formula  space group  system  lab value  theory  remark  maximum zone-center phonon frequency (no LO-TO splitting) [cm^-1]
tetragonal niobium phosphide  I41md, No. 109  at 6 gigapascals  NbP (I41md) at ambient pressure: highest zone-centre phonon = 391 cm⁻¹ (single crystal, Raman at room temperature)  PET-OMAD-S (machine-learned potential)  without LO-TO splitting  398
zircon-type lutetium orthovanadate  I41/amd, No. 141  at 6 gigapascals  LuVO4 (I41/amd) at ambient pressure: highest zone-centre phonon = 899 cm⁻¹ (Raman)  PBEsol  without LO-TO splitting  939
rhombohedral AlInO4Zn  R3m, No. 160  -  -  PBEsol  without LO-TO splitting  675
rhombohedral LaRbS2  R-3m, No. 166  -  -  PBEsol  without LO-TO splitting  237
hexagonal lanthanum oxysulfide  P-3m1, No. 164  -  -  PBEsol  without LO-TO splitting  404
tetragonal ordered Cd0.5Zn0.5Se  P-4m2, No. 115  -  -  PET-OMAD-S (machine-learned potential)  without LO-TO splitting  201
cubic F3Mg3N  Pm-3m, No. 221  biaxially strained by +1.2% in the (111) plane  -  PBEsol  without LO-TO splitting  570
cubic AuInLi2  F-43m, No. 216  -  -  PBEsol  without LO-TO splitting  356
B2 AlIr  Pm-3m, No. 221  biaxially strained by -0.5% in the (001) plane  -  PET-OMat-S (machine-learned potential)  without LO-TO splitting  282
tetragonal Al2IrRh  P4/mmm, No. 123  -  -  PET-OMAD-S (machine-learned potential)  without LO-TO splitting  410
hexagonal close-packed titanium  -  at 9 gigapascals  -  PBEsol  without LO-TO splitting  235
B3 aluminum arsenide  -  -  highest zone-centre phonon = 363 cm⁻¹ (zinc blende, Raman)  GFN1-xTB (tight binding)  without LO-TO splitting  338
cubic palladium silicide  Fm-3m, No. 225  -  -  PET-OMAD-S (machine-learned potential)  without LO-TO splitting  320
Zr2RuSi  P63/mmc  -  -  PET-MAD-S 1.6 (machine-learned potential)  without LO-TO splitting  392
trigonal GaN2Y  P3m1, No. 156  -  -  PBEsol  without LO-TO splitting  630
half-Heusler IrSbTi  -  -  -  PBEsol  without LO-TO splitting  229